First-principles data

## Ti2TeSe6, Sb_Te in a sheet, 1 out of 5
r2SCAN results
work function: 5.62 eV

## K3Pb2Cl8 (space group P-1)
r2SCAN results
formation energy: -1.62 eV/atom

## La2PbCl2 (space group P-3m1), Cl_Pb (q = 0), 30-atom simulation cell
rVV10 results
net spin moment of the cell: 0.902 μB
largest spin moment on one atom: 0.065 μB

## LiBaP (space group P63/mmc), (11-20) surface, 4.5 Å slab
r2SCAN results
electron affinity: 1.46 eV

## BaMg6Sn2 (space group P4/mmm)
r2SCAN results
density of states within about 0.4 eV of the Fermi level: 0.295 states/eV per atom

## Sr7CaSb2As2 (space group Imma), well-separated dopants
HSE12 results
remark: doubtful: it includes the strain energy of another functional's geometry
interaction energy of the pair (negative for attraction): -0.048 eV

## HfTiSi2O8 (space group Pm), N_O (site 8 of 8), 1 out of 32
PBEsol+U results
net spin moment of the cell: 1 μB
largest spin moment on one atom: 0.668 μB

## Sr4Ti2MoRuO12 (space group I4/mmm)
OFR2 results
remark: doubtful
hole mass (harmonic mean over directions): 3.210 m_e

## Sr2CdAs2 (space group Cmc21), V_As (q = 0) (8-fold site), 30-atom simulation cell
r2SCAN results
mean outward shift of the defect site's first shell of neighbours: -0.005 Å
largest shift of a host atom: 0.364 Å

## CsCl-type TiRu, As_Ti, 1 out of 16
HSE06 results
density of states within about 0.4 eV of the Fermi level: 0.149 states/eV per atom

## K4HgP2 (space group R-3m), (11-20) surface, 5.6 Å slab
r2SCAN results
surface energy: 0.27 J/m2

## YAu4 (space group C2/m), (100) surface, 10.0 Å slab
HSE06 results
remark: doubtful: it includes the strain energy of another functional's geometry
surface energy: 1.31 J/m2

## V4C3 (space group Cmmm), neutral H interstitial, 28-atom cell, C-rich
PET-OMat-S (machine-learned potential) results
formation energy: -0.46 eV

## Ta2NbMo9 (space group Immm)
r2SCAN results
volume: 16.1 Å³/atom

## CoPt3 (space group R-3m)
r2SCAN+rVV10 results
net magnetic moment: 0.77 μB/atom
expt.: Co0.25Pt0.75 (Pm-3m): saturation moment per atom 0.61 μB

## Ge3As2P (space group C2/m), sheet, 1L
r2SCAN+D3(BJ) results
hole mass (harmonic mean over directions): 1.327 m_e

## CaCu5-type SrPt5, Co_Pt (6-fold site), 1 out of 30
r2SCAN results
density of states within about 0.4 eV of the Fermi level: 0.697 states/eV per atom
spin polarisation near the Fermi level: -7.88 %
largest spin moment on one atom: 2.138 μB

## Mg2CdZnSe4 (space group Cm), (010) surface, 4.2 Å slab
HISS results
theoretical band gap: 4.01 eV

## CV2 (space group P-3m1)
r2SCAN+SOC results
density of states within about 0.4 eV of the Fermi level: 0.531 states/eV per atom

## Hf3TiV2Si4Ge2 (space group Pmm2)
LDA results
remark: doubtful: it includes the strain energy of another functional's geometry
energy of mixing from Ti2VSi2Ge and Hf2VSi2Ge in the Cmmm structure: 9.230 meV/atom

## Zn2CdTe3 (space group Cmc21)
N12 results
theoretical widest gap near the Fermi level: 1.006 eV
theoretical gap between filled and empty levels: 1.006 eV

## M'-LuTaO4, O_i (q = 0), 24-atom simulation cell
r2SCAN results
largest shift of a host atom: 0.521 Å

## Mg7In2Ga2 (space group C2/m), (100) surface, 6.8 Å slab
r2SCAN results
density of states within about 0.2 eV of the Fermi level: 0.403 states/eV per atom

## Sr2MgS3 (space group P-3m1), (10-10) surface, 3.5 Å slab
r2SCAN+D3(BJ) results
ionization energy: 3.72 eV